Calculated properties

Experimentally, unstrained Fe2P2O7 (P21/c) has a volume of 11.11 Å³/atom (298 K, diffraction).
Task: estimate the r²SCAN result for Fe2P2O7 (iron(II) diphosphate) (C2/m) (-0.5% uniaxial strain along [010]).
Answer: mean atomic volume 10.9 Å3/atom

Task: estimate the EV93 result for C2H2N6O4 (P21/c) (at 6 GPa) (remark: doubtful).
Answer: effective mass of electrons 4.99 m_e

Task: estimate the WC result for a two-dimensional crystal of InGa2TeSe2 (+3% uniaxial strain in its plane, at right angles to a shortest lattice vector).
Answer: reciprocal of the direction-averaged inverse hole effective mass 0.223 m_e, strain energy E_s 5.085 meV atom⁻¹ and uniaxial stress (tension positive) 1.615 N/m

Q: What does rev-vdW-DF2 give for Co4AgRu5 (P4/mmm) (remark: doubtful)?
A: The magnetization M is 0.30 μB/atom.

Task: estimate the TM result for PtNi2Te3Se3 (R3).
Answer: N(E) within ~0.2 eV of E_F 0.438 states/eV per atom

Q: What does LDA give for ZrTiSi (P-62m)?
A: The enthalpy of formation is -0.85 eV atom⁻¹.

Task: estimate the GGA-PBEsol result for VRu5ZrN7 (R3m) (on the lattice of VTi5ZrN7).
Answer: magnetization M 0.10 μB/atom

Q: What does PET-MAD-S 1.6 (machine-learned potential) give for LiAgPb2S3 (Cm) (remark: without LO-TO splitting)?
A: The top zone-centre optical mode is 373 cm-1.

Q: What does SCAN give for TiV5C4 (P4/m) (remark: doubtful: it includes the strain energy of another functional's geometry)?
A: The enthalpy of formation is -0.42 eV atom⁻¹.

Task: estimate the MACE-MPA-0 (machine-learned potential) result for CrFe3 (R-3m).
Answer: enthalpy of formation 0.07 eV atom⁻¹

Q: What does r²SCAN give for InGa3AsPSb2 (I212121)?
A: The mean atomic volume is 26.5 Å3/atom.

Q: What does LDA give for BaAl2SnO6 (P4/mmm)?
A: The N(E) within ~0.2 eV of E_F is 0.234 states/eV per atom.